When hexagonal CaCu$_5$ (P6/mmm) is calculated with phonons alone in PBEsol, at 300 K, the electron λ$_{mfp}$(300 K) is 18.7 nm.
When orthorhombic BaIn$_2$ (Imma) is calculated with phonons alone in PBEsol, at 300 K, the electron λ$_{mfp}$(300 K) is 14.0 nm.
When Nb2Zn3Al (R-3m) is calculated with phonons alone in r²SCAN, at 300 K, the electron λ$_{mfp}$(300 K) is 5.8 nm and the intrinsic (phonon-limited) resistivity ρ at 300 K is 32.45 μΩ-cm.
When Sr4Cd3Tl (I4/mmm) is calculated with phonons alone in PBEsol, at 300 K, the electron λ$_{mfp}$(300 K) is 6.5 nm.
We ran phonons alone in r²SCAN, at 300 K on AuCu3-type YIn$_3$ and found that its electron λ$_{mfp}$(300 K) is 9.2 nm and its intrinsic (phonon-limited) resistivity ρ at 300 K is 13.45 μΩ-cm. Experimentally, YIn3 (Pm-3m) has a resistivity of 8 μΩ cm (single crystal, 295 K, four-wire resistance).
When cubic NiRhBe$_2$ (Fm-3m) is calculated with phonons alone in PBEsol, at 300 K, the electron λ$_{mfp}$(300 K) is 25.7 nm.
We ran the Boltzmann equation for a metal (on r²SCAN's electron-phonon coupling, with PBEsol's spin-orbit correction) on cubic Sc$_3$PbC (Pm-3m) and found that its electron λ$_{mfp}$(300 K) is 7.8 nm, its intrinsic (phonon-limited) resistivity ρ at 300 K is 26.37 μΩ-cm, its r2SCAN resistivity of a square wire of width 8 nm at 300 K, including any spin-orbit correction is 57.3 μΩ-cm, its Drude relaxation time at 300 K (r2SCAN, with any spin-orbit correction) is 21.8 fs, its r2SCAN electrical resistivity anisotropy ratio (max/min, including any SOC correction) is 1.00 and its electrical resistivity due to phonon scattering at 300 K in the direction of highest conductivity (r²SCAN plus any spin-orbit coupling correction) is 26.37 μΩ-cm.
When rhombohedral RhPd (R-3m) is calculated with phonons alone in PBEsol, at 300 K, the electron λ$_{mfp}$(300 K) is 5.3 nm.
When tetragonal YPd$_2$O$_4$ (I4$_1$/a) is calculated with phonons alone in r²SCAN, at 300 K, the electron λ$_{mfp}$(300 K) is 9.1 nm.
When hexagonal AlTi$_4$N$_3$ (P6$_3$/mmc) is calculated with phonons alone in PBEsol, at 300 K, the electron λ$_{mfp}$(300 K) is 14.0 nm.
We ran phonons alone in PBEsol, at 300 K on monoclinic Sc$_5$GeSe$_5$ (C2/m) and found that its electron λ$_{mfp}$(300 K) is 12.6 nm.
We ran phonons alone in r²SCAN, at 300 K on CoGe2 (Fm-3m) and found that its electron λ$_{mfp}$(300 K) is 5.6 nm and its intrinsic (phonon-limited) resistivity ρ at 300 K is 19.07 μΩ-cm. Experiment gives CoGe2 (phase not stated) a resistivity of 35 μΩ cm.